Formula & Symmetry & Case & Method & Remark & Result & measured \\
\hline
CuSe2 & Pnnm & - & DFT (PBE) & - & ΔH$_{f}$ -0.09 eV per atom & formation enthalpy = -43.1 kJ/mol (at 298 K, by calorimetry) \\
Ta$_{3}$NbN$_{4}$O$_{4}$ & #8 & Ta-site Mo (site 1 of 3), on 1 of 12 sublattice sites & HSE06@PBE & - & theoretical gap between the highest occupied and lowest unoccupied levels 1.529 eV; total spin magnetic moment of the cell 1 μ_B; largest single-site spin moment (m$_{max}$) 0.722 μ_B & - \\
3R-MoSe2 & R3m & sheet, 2 layers & DFT-LDA & - & theoretical lowest direct bandgap 1.482 eV & bulk MoSe2 (P63/mmc): smallest direct gap = 1.42 eV (bulk) \\
chalcopyrite CuInSe$_{2}$ & #122 & (1 1 0) surface, 8.1 Å slab & r2SCAN meta-GGA & - & mean nearest-neighbour (NN) spacing 2.417 Å; distance between the top and bottom atomic planes of the slab 6.687 Å; minimum atomic pair distance r$_{min}$ 2.321 Å & - \\
ordered Mg$_{0.5}$Zn$_{0.5}$Te & #156 & - & DFT (PBEsol) & - & average volume per atom 30.6 Å3/atom & - \\
Sn$_{3}$S$_{4}$Se$_{2}$ & #8 & freestanding sheet, 1L & PET-OMat-S+D3(BJ) (machine-learned potential) & - & cleavage energy 0.33 J m⁻² & - \\
B1 CeS & - & - & DFT (PBEsol) & doubtful & mean density of states in a window of roughly ±0.2 eV centred on E$_{F}$ 2.114 states/eV per atom & - \\
BiSbSeTe$_{2}$ & #160 & Sb-site Zn, on 1 of 7 sublattice sites & SevenNet-l3i5 (machine-learned potential) & doubtful: it includes the strain energy of another functional's geometry & ΔE$_{sub}$ -0.09 eV & - \\